Crystal & Symmetry & Functional & Theoretical band gap [eV] & experiment \\
\hline
BiFeSbO6 & P-3, #147 & HSE06 & 1.1 & - \\
Na2BaSiO4 & I-42m, #121 & HSE06 & 5.7 & - \\
Y6PdSe3S2 & C2/m, #12 & HSE06 & 0.0 & - \\
MnIn3Br5 & I4/mcm, #140 & HSE06 & 2.3 & - \\
Sr2P7I & P2_13, #198 & HSE06 & 2.8 & - \\
TeS2 & C2 & GW (G0W0@r²SCAN) & 2.0 & - \\
Tl2Fe(CO3)2 & C2/m, #12 & HSE06 & 3.0 & - \\
AgBiP2S6 & P-1 & HSE06 & 1.9 & band gap = 1.7 eV (powder, 295 K, diffuse reflectance) \\